First-principles data

LDA run on CsRbSr2P2 (P4mm), on the lattice of CsRbSr2As2 finished: calculated smallest direct gap = 1.030 eV
SOGGA11-X run on MgZnSe2 (R3m), -1.5% biaxial strain in the (0001) plane finished: calculated smallest direct gap = 4.651 eV
r²SCAN+D3(BJ) run on dipotassium ditelluride (Pbam), (001) biaxial strain, ε = -2.4% finished: calculated smallest direct gap = 1.326 eV
HSE06 run on LaVO4 (Pban) finished: calculated smallest direct gap = 4.015 eV
LDA run on SrSc₂ZrO₆ (P3̄m1) finished: calculated smallest direct gap = 3.195 eV
PBEsol run on dilanthanum trisulfide (R3̄) finished: calculated smallest direct gap = 2.562 eV [experiment: La2S3 (γ, Th3P4-defect structure, I-43d): optical gap = 2.8 eV]
HISS run on YWN₃ (Pmc2₁) finished: calculated smallest direct gap = 3.535 eV
mBEEF run on scandium orthoniobate (I4₁/a) finished: calculated smallest direct gap = 4.134 eV [experiment: ScNbO4 (P2/c): optical gap = 4.8 eV (from a fit with excitons, not a Tauc plot, at room temperature, by diffuse reflectance, on a powder)]